Computed values

Within r2SCAN+D3(BJ), BaGaSi (P-6m2, No. 187) is found to have a density of states within about 0.2 eV of the Fermi level of 0.414 states/eV per atom, a mean Fermi velocity of 5.109 10⁵ m/s, a Drude plasma energy (mean over directions) of 3.504 eV, a Drude plasma energy (in the basal plane) of 3.986 eV, a Drude plasma energy (along c) of 2.249 eV and a resistivity times mean free path, ρλ (mean over directions) of 22.73 10⁻¹⁶ Ω m².
SrZrAg2 (P4/mmm, No. 123) was studied in DFT-HSE06, where its density of states within about 0.2 eV of the Fermi level equals 0.932 states/eV per atom and its mean Fermi velocity equals 3.266 10⁵ m/s.
Within DFT-r2SCAN, In3SbSe2 (I4/mmm, No. 139) (+2.4% [110] uniaxial strain) (remark: without LO-TO splitting) is found to have a top optical phonon of 157 cm-1.
CaZnOS (P63mc) (-0.75% uniaxial strain along [11-20]) was studied in DFT-r2SCAN, where its static permittivity equals 10.2.
SrZn2SnGe (I4mm, No. 107) was studied in DFT (LDA), where its volume equals 21.1 Å³/atom.
Ti2Ta3WC3 (P3m1) was studied in DFT-HSE06, where its density of states within about 0.2 eV of the Fermi level equals 0.500 states/eV per atom.
ordered Mg0.75Hg0.25Te (P-43m, No. 215) (+3% [001] uniaxial strain) was studied in PET-OMat-S (machine-learned potential), where its lowest optical phonon at the zone centre (negative if imaginary) equals 31.78 cm⁻¹.
Within DFT-PBEsol, IrPS (Pmn21) is found to have a transverse speed of sound in a polycrystal of 3.550 km/s and an elastic Debye temperature of 472.2 K.
Within DFT-r2SCAN, ordered In0.8Ga0.2P0.8Sb0.2 (Imm2, No. 44) (3 GPa) (remark: without LO-TO splitting) is found to have a top optical phonon of 347 cm-1.
Within HSE06+D3(BJ), ordered Ti0.25Zr0.75S0.25Se1.75 (P3m1, No. 156) is found to have a calculated smallest direct gap of 0.711 eV.
Within DD-RSH-CAM, ZrSeS4 (P2/m) is found to have a calculated band gap of 1.35 eV.
rock-salt PbTe (Fm-3m) (+1.5% uniaxial strain along [110]) was studied in DFT-r2SCAN, where its density equals 7.923 g/cm³, its mean distance to the nearest neighbour equals 3.266 Å, its shortest distance from Te to its first shell of neighbours equals 3.266 Å, its longest distance from Te to its first shell of neighbours equals 3.278 Å and its mean transverse strain equals -0.453 %. Experiment gives unstrained PbTe (altaite, Fm-3m) a density of 8.2459 g/cm³ (298 K, X-ray).
Within PET-OMAD-S (machine-learned potential), rocksalt indium(III) nitride ((110) in-plane biaxial strain of -0.8%) is found to have a lowest optical phonon at the zone centre (negative if imaginary) of 293.9 cm⁻¹.
Within MACE-MPA-0 (machine-learned potential), SrMg2Zn2 (C2/m) is found to have a bulk modulus of 31 GPa.
Within AM05, ordered SrRu2GeAs0.5P0.5 (Amm2, No. 38) ((100) in-plane biaxial strain of -1%) is found to have a volume of 18.0 Å³/atom.
Nb3Se (Pm-3n, No. 223) was studied in DFT-r2SCAN, where its density of states within about 0.2 eV of the Fermi level equals 0.587 states/eV per atom.
Within DFT (LDA), Sb2OSe2 (C2/m, No. 12) is found to have a lowest optical phonon at the zone centre (negative if imaginary) of 48.42 cm⁻¹.
alpha-disodium disulfide (P-62m, No. 189) was studied in DFT-r2SCAN, where its volume equals 22.0 Å³/atom. In the lab, NaS (R-3m) shows a volume of 26.23 Å³/atom (diffraction).
Within DFT-r2SCAN, AuGeP (P3m1, No. 156) is found to have an energy of formation of 0.13 eV/atom.
2H-YCuO2 (+3.6% [11-20]/[1-100] shear strain) was studied in DFT-HSE06, where its calculated smallest direct gap equals 4.081 eV.
distrontium stannate (Cmce, No. 64) (-3% (100) biaxial strain, out-of-plane dimension fixed) was studied in MACE-MPA-0+D3(BJ) (machine-learned potential), where its lowest optical phonon at the zone centre (negative if imaginary) equals 15.00 cm⁻¹.
gallium(III) phosphide (Pa-3, No. 205) was studied in optB88-vdW (remark: doubtful: it includes the strain energy of another functional's geometry), where its energy of formation equals -0.27 eV/atom. Experiment gives GaP (sphalerite, F-43m) a formation enthalpy of -24.9 kcal/mol (298 K, from cell with black phosphorus, emf).
MoPAs (Cmc2_1, No. 36) ((001) in-plane biaxial strain of -1.5%) was studied in MACE-MPA-0 (machine-learned potential), where its energy relative to the unstrained cell equals 6.006 meV/atom and its mean in-plane stress, positive in tension equals -4.260 GPa.
NaAlS2 (C2/c, No. 15) was studied in DFT-PBEsol, where its mean electron mass equals 0.27 m_e.